First-principles data

DFT-LDA gives SnHf3O8 in P-43m, no. 215 a computed minimum direct band gap of 4.042 eV. HSE gives VLi3O4 in P-43m, no. 215 a computed minimum direct band gap of 5.515 eV. Experimentally, VLi3O4 (Pmn21) has an optical gap of 3.87 eV (single crystal, UV-visible transmission edge). GFN1-xTB (tight binding) predicts that SiGe3 in R3m (+1.5% biaxial strain in the (0001) plane) has a computed minimum direct band gap of 0.401 eV. HSE06+D3(BJ) gives Mo3S4SeTe in Cm, no. 8 (under 2 GPa pressure) a computed minimum direct band gap of 1.898 eV. DFT-LDA gives Zn3S2Se in P3m1, no. 156 ((0001) in-plane biaxial strain of +1.5%) a computed minimum direct band gap of 1.546 eV. HSE predicts that AgCs5Cl4 in I4/mmm, no. 139 (+1.6% [001] uniaxial strain) has a computed minimum direct band gap of 1.883 eV, an elastic strain energy of 0.738 meV/atom and a tension-positive uniaxial stress of 0.309 GPa. GGA-PBEsol gives TaLi3Se2Te2 in Cmm2, no. 35 (+1.5% [010] uniaxial strain) a computed minimum direct band gap of 2.276 eV. HSE gives Mg7CaO8 in P3m1, no. 156 a computed minimum direct band gap of 5.017 eV.